{"formula": "orthorhombic Cs5Co2O7", "sg": "Fmmm", "xc": "r2SCAN+U", "crystallographic density D_x [g/cm³]": 4.15}
{"formula": "ThZr2O6", "sg": "C2/c", "xc": "r2SCAN meta-GGA", "ΔE_f [eV atom⁻¹]": -3.83}
{"formula": "Mn2VO4", "sg": "C2/m", "xc": "r2SCAN meta-GGA", "crystallographic density D_x [g/cm³]": 4.82, "formation energy ΔE_cp relative to the most competing phases [meV/atom]": 88, "atomisation energy per atom [eV atom⁻¹]": 5.40, "Fermi-level density of states [per eV per atom]": 0.19}
{"formula": "orthorhombic LuNiGa", "sg": "Imm2", "xc": "r2SCAN meta-GGA", "crystallographic density D_x [g/cm³]": 9.85, "formation energy ΔE_cp relative to the most competing phases [meV/atom]": 48, "atomisation energy per atom [eV atom⁻¹]": 4.57, "Fermi-level density of states [per eV per atom]": 0.64}
{"formula": "majindeite (Mg2Mo3O8)", "xc": "r2SCAN meta-GGA", "atomic volume [A^3/atom]": 10.9, "observed": "volume = 10.93 Å³/atom (293 K, diffraction)"}
{"formula": "monoclinic Pd2P2O7 (palladium(II) diphosphate)", "sg": "C2/m", "xc": "DFT (PBEsol)", "atomic volume [A^3/atom]": 15.0}
{"formula": "tetragonal Be3(SO4)2Cl2", "sg": "I-4", "xc": "HSE06 hybrid DFT", "calculated band gap [eV]": 8.24}
{"formula": "GdMnC2", "sg": "Amm2", "xc": "r2SCAN meta-GGA", "highest magnetic moment on any atom [μB]": 7.04, "μ_0M [T]": 1.04, "absolute DOS spin polarization at E_F [%]": 22, "energy of the lowest non-ferromagnetic order relative to the ferromagnetic state [meV per magnetic atom]": -52}
{"formula": "TaCo3B2", "sg": "P6/mmm", "xc": "DFT (PBE)", "rigidity modulus [GPa]": 166.9, "Young's modulus (Y) [GPa]": 419}
{"formula": "ScAsO4", "sg": "I41/a", "case": "no spin", "xc": "r2SCAN meta-GGA", "calculated band gap [eV]": 4.25}
{"formula": "monoclinic RhBi2", "xc": "r2SCAN meta-GGA", "rigidity modulus [GPa]": 44, "Young's modulus (Y) [GPa]": 115}
{"formula": "orthorhombic NaV2Br6", "sg": "Fdd2", "case": "transition: Curie", "xc": "PBE+U linear response, mean field", "mean-field Curie temperature from linear-response theory [K]": 86}
{"formula": "Cs3Au3Sb2", "sg": "R-3m", "xc": "r2SCAN+rVV10", "crystallographic density D_x [g/cm³]": 7.13, "atomisation energy per atom [eV atom⁻¹]": 2.97}
{"formula": "orthorhombic BaNi4S4", "sg": "Cmmm", "xc": "r2SCAN meta-GGA", "remark": "the magnetic order is undecided", "highest magnetic moment on any atom [μB]": 1.04, "μ_0M [T]": 0.35, "absolute DOS spin polarization at E_F [%]": 30, "energy of the lowest non-ferromagnetic order relative to the ferromagnetic state [meV per magnetic atom]": 3.6}
{"formula": "α-diboron trioxide", "sg": "P3_121", "xc": "r2SCAN+rVV10", "crystallographic density D_x [g/cm³]": 2.61, "formation energy ΔE_cp relative to the most competing phases [meV/atom]": -1860, "atomisation energy per atom [eV atom⁻¹]": 6.81, "observed": "density = 2.56 g/cm³ (B2O3-I (hexagonal)), cohesive energy = 6.4718 eV per atom (hexagonal, 0 K)"}
{"formula": "tetragonal Sr3Ir4Zn8", "sg": "I4/mmm", "xc": "r2SCAN+rVV10", "crystallographic density D_x [g/cm³]": 8.92, "formation energy ΔE_cp relative to the most competing phases [meV/atom]": 75, "atomisation energy per atom [eV atom⁻¹]": 3.58, "Fermi-level density of states [per eV per atom]": 0.36}